According to LDA, an isolated sheet of SnSSe (remark: doubtful) has an ionization energy of 6.53 eV. At the rigid-ion Morse (force field) level, SiO2 (I4/mmm) shows a cell volume per atom of 17.7 Å^3/atom. In experiments on SiO2 (P3221), the volume is 12.58 Å³/atom (298 K, diffraction). At the HSE06 level, BaO (P4/nmm) shows a calculated band gap of 4.85 eV. In experiments on BaO (rocksalt, Fm-3m), the band gap is 4.0 eV. At the PBEsol level, PbHgSSe (R3m) shows a length of lattice vector a of 4.120 Å, a lattice constant c of 19.74 Å, a ρ_calc of 8.909 g cm⁻³ and a ⟨d_NN⟩ of 2.837 Å. According to PBE, YNiC2 (Amm2) has a calculated band gap of 0.00 eV. According to r2SCAN+rVV10, Ga3B3N5As (P3m1) (at 2 GPa) has a cell volume per atom of 9.9 Å^3/atom. At the rev-vdW-DF2 level, AlB7P8 (Fmm2) (remark: doubtful) shows a m_h* (harmonic average over directions) of 0.488 m₀. At the PET-MAD-S 1.6 (machine-learned potential) level, TaVSe5 (Pm) shows a cell volume per atom of 28.1 Å^3/atom. At the PBEsol level, ordered CdSn0.25Ge0.25Si0.5N2 (P1) shows an electron effective mass m* of 0.18 m₀. At the SevenNet-l3i5 (machine-learned potential) level, GaAlNP (Pmc2_1) (biaxial ε_∥ = -1.5%, (001) plane) shows a cell volume per atom of 14.9 Å^3/atom. According to MACE-MPA-0 (machine-learned potential), Ag3In3SnSb (Pmm2) (-2.4% axial strain in the [010] direction) has a cell volume per atom of 24.4 Å^3/atom. At the PBEsol level, W6Mo (Fmmm) shows a DOS near E_F (about ±0.2 eV) of 0.467 states/eV per atom. At the PBE level, RbF (F-43m) shows a bulk modulus of 18 GPa. Measurements on RbF (Fm-3m) find a bulk modulus of 26.2 GPa. At the LDA level, HfZrVN3 (P3m1) (+4.5% shear strain between [11-20] and [0001]) (remark: doubtful) shows a calculated band gap of 0.00 eV. At the rev-vdW-DF2 level, Sn2OF2 (C2/m) (under biaxial strain of +1% in the (001) plane, other dimensions fixed) shows a calculated E_g^dir of 2.664 eV. At the HSE06@PBE level, B2CS (R3m) (at 1.5 gigapascals) shows a calculated E_g^dir of 4.059 eV. According to r²SCAN, ordered Zr0.75Ti0.25O2 (Pmm2) has a formation energy per atom of -3.56 eV/atom. According to PBE+D3, trigonal Te (P3_121) (at 1.5 gigapascals) has a cell volume per atom of 32.1 Å^3/atom. In experiments on Te (P3121) at ambient pressure, the volume is 33.99 Å³/atom (diffraction). At the PW91 level, Nb (Im-3m) shows a DOS near E_F (about ±0.2 eV) of 1.549 states/eV per atom, an average Fermi velocity of 5.502 10⁵ m/s, a Hill-averaged shear modulus G_H of 22.11 GPa, an E_VRH of 63.66 GPa, a c11 of 248.5 GPa and a c12 of 139.0 GPa. Measurements on Nb (Im-3m) find a shear modulus of 37 GPa, a Young's modulus of 103.07 GPa (298 K, quasi-isotropic), a C11 of 246 GPa (bcc) and a C12 of 129 GPa (bcc). According to PBEsol, Ba3Sn2 (P43212) (+1% uniaxial strain along [001], other dimensions held) has a strain energy per atom of 0.534 meV per atom and a uniaxial normal stress (compression negative) of 0.542 GPa. According to PBEsol, Cs2LiInCl6 (P4/mmm) (+1.2% uniaxial strain along [110]) has a cell volume per atom of 28.1 Å^3/atom. In experiments on unstrained Cs2LiInCl6 (R-3m), the volume is 28.02 Å³/atom (diffraction). At the PBEsol level, GeZnO2 (P3m1) (at 10 gigapascals) shows a cell volume per atom of 12.1 Å^3/atom. According to PBE, SrNi2As2 (I4/mmm) (constrained to the SrCr2As2 lattice) has a DOS near E_F (about ±0.2 eV) of 0.883 states/eV per atom. At the CHGNet 0.3.0 (machine-learned potential) level, Fe2CoPt2Ir3 (Pmm2) (biaxial ε_∥ = -2%, (010) plane) shows a cell volume per atom of 13.4 Å^3/atom. According to PBEsol, gamma-TiAl (P4/mmm) (remark: without LO-TO splitting) has a highest phonon wavenumber at q = 0 (without LO–TO splitting) of 312 cm-1. At the PBE level, ordered Sn0.5Si0.5O2 (C2) (-1% axial strain in the [100] direction) shows a strain energy per atom of 0.359 meV per atom and a uniaxial normal stress (compression negative) of -0.362 GPa. At the r²SCAN level, ordered Cs0.5Na0.5Os2O6 (I-4m2) shows a calculated band gap of 0.00 eV. At the PBEsol level, Hf2GeTiO8 (Pmm2) shows a formation energy per atom of -2.82 eV/atom. At the PBEsol level, ordered W0.25Mo0.75 (P2/m) shows a cell volume per atom of 15.4 Å^3/atom. According to LDA, ordered InSe0.5S0.5 (P-6m2) (remark: without LO-TO splitting) has a highest phonon wavenumber at q = 0 (without LO–TO splitting) of 286 cm-1. According to PBEsol, TaNbP2 (Imm2) has a length of lattice vector a of 3.307 Å, a lattice constant b of 3.320 Å, a lattice constant c of 11.30 Å, a ρ_calc of 8.991 g cm⁻³ and a ⟨d_NN⟩ of 2.514 Å. According to PW91, PtNiSi (F-43m) has a density of states at the Fermi level of 0.567 states/eV per atom and an average Fermi velocity of 7.096 10⁵ m/s.